crystal, space group, system, expt., method, result
Rb2Co3Ga13, Cmcm, -, -, r2SCAN+rVV10, formation energy -0.16 eV per atom
Hf2N2Te, P-3m1, -, -, DFT (r2SCAN), density 10.41 g/cm³; cohesive energy 6.54 eV/atom; states at Fermi level 0.10 per eV per atom
Mg8InTe6Se3, P1, -, -, HSEsol, calculated band gap 1.29 eV
rhombohedral germanium(II) selenide, -, neutral vacancy on the selenium sublattice, -, r2SCAN+D4, change of the net moment by a vacancy 0.00 μB
RbCu2I3, Pnma, tellurium incorporated on the iodine sublattice, -, "the study of a defect (r2SCAN+rVV10, against HSE06's band edges)", "defect's formation energy in mid-gap, under the growth that favours it 0.19 eV"
Sn(SeO3)2 (stannic selenite), Pa-3, -, -, hybrid DFT (HSE06), calculated band gap 4.82 eV
ZrSe2 (zirconium(IV) selenide), Fd-3m, -, "ZrSe2 (P-3m1): band gap 1.18 eV, smallest direct gap 1.61 eV", QSGW with the vertex, band gap by QSGW with the vertex 0.95 eV; least direct gap by QSGW with the vertex 0.95 eV
La3Ir2Cu, Pnma, -, -, DFT (r2SCAN), net magnetic moment 0.00 μB per atom
SrCuGa, Pnma, -, -, DFT (r2SCAN), formation energy -0.28 eV per atom
ordered Mg0.75Zn0.25O, I4/mmm, -, -, "HSE06 with spin-orbit coupling where it matters, over all directions", mean electron effective mass 0.34 electron masses
L10 PtHg(111) surface, -, -, -, DFT (r2SCAN), surface energy 0.90 J/m²
ordered Sn0.75Ge0.25S2(0001) surface, P-3m1, -, -, r2SCAN+rVV10, semilocal ionisation energy 6.91 eV; semilocal electron affinity 5.53 eV
Lu5Co4Ge10(110) surface, P4/mbm, spin-paired calculation, -, DFT (r2SCAN), surface energy 1.42 J/m²
Zn3Re4Si5O6N10, Cm, spin-paired calculation, -, DFT (r2SCAN), calculated least direct gap 2.25 eV
CoAl, P213, (211) surface, -, DFT (r2SCAN), surface energy 2.22 J/m²
CrSiO3, Pnma, -, -, r2SCAN+U, formation energy -2.55 eV per atom
Sc2Ni2In, P4/mbm, (201) surface, -, RPBE, adsorption energy of N by RPBE -1.10 eV
CaAu2AsTe, P3m1, -, -, DFT (r2SCAN), density 8.29 g/cm³; energy above competing phases 229 meV/atom; cohesive energy 3.37 eV/atom; states at Fermi level 0.45 per eV per atom
CaYSbTe, P4/mmm, -, -, r2SCAN+rVV10, net magnetic moment 0.00 μB per atom
Mg2HfO4, P4122, -, -, r2SCAN+rVV10, net magnetic moment 0.00 μB per atom
PtAu2, P-3m1, -, -, r2SCAN+D4, net magnetic moment 0.00 μB per atom
Sc8Ag4Ga3Sn, P4/mmm, -, -, DFT (r2SCAN), energy above competing phases 53 meV/atom; cohesive energy 3.95 eV/atom; states at Fermi level 0.69 per eV per atom
Zn5I2O12 (zinc orthoperiodate), R-3, -, -, DFT (r2SCAN), calculated band gap 1.99 eV
ScHfAsP, P4/nmm, -, -, r2SCAN+rVV10, volume 18.9 Å³ per atom
Ca2As2O7, Fd-3m, -, -, DFT (r2SCAN), formation energy -2.08 eV per atom
CaBi2O4, P4_2/mbc, -, -, hybrid DFT (HSE06), calculated band gap 3.75 eV
Sc8B8N3Cl, P3m1, -, -, DFT (r2SCAN), density 3.88 g/cm³; energy above competing phases 36 meV/atom; states at Fermi level 0.27 per eV per atom
ordered MgSn0.5Ge2.5Se6, P312, -, -, DFT (r2SCAN), density 4.80 g/cm³; energy above competing phases 36 meV/atom; cohesive energy 3.34 eV/atom
Fe3Cd, P4_2/mcm, -, -, DFT (r2SCAN), density 8.32 g/cm³; energy above competing phases 183 meV/atom; cohesive energy 3.58 eV/atom; states at Fermi level 0.69 per eV per atom
ordered SrTe0.4S0.6, P-3m1, -, -, r2SCAN+rVV10, bulk modulus 46 GPa
VO (vanadium(II) oxide), Pmmn, -, -, r2SCAN+U, net magnetic moment 0.00 μB per atom
Bi2SiO5, Cmc21, -, -, DD-RSH-CAM with spin-orbit coupling, calculated band gap 4.65 eV